compound, symmetry, case, method, result, experiment
CdLu₆SiZn₄, "Cmmm, No. 65", -, DFT-PBEsol, elastic Debye temperature 246.2 K, -
Mg₂Pb₃S₂Se₃, "Imm2, No. 44", uniaxially strained by +1.5% along [100], DFT (r2SCAN), electron effective mass 0.28 m_e, -
Mg₅Zr₄, "I4/mmm, No. 139", -2% (110) biaxial strain, DFT (r2SCAN), lattice constant a 9.820 Å; lattice constant c 4.170 Å; density 4.021 g/cm³; mean distance to the nearest neighbour 3.051 Å; shortest distance from Zr to its first shell of neighbours 3.029 Å; longest distance from Zr to its first shell of neighbours 3.331 Å, -
C₂₀H₁₄N₂, "P1̄, No. 2", -, PET-OMat-S+D3(BJ) (machine-learned potential), volume 9 Å³/atom, "volume 9.23 Å³/atom (293 K, diffraction)"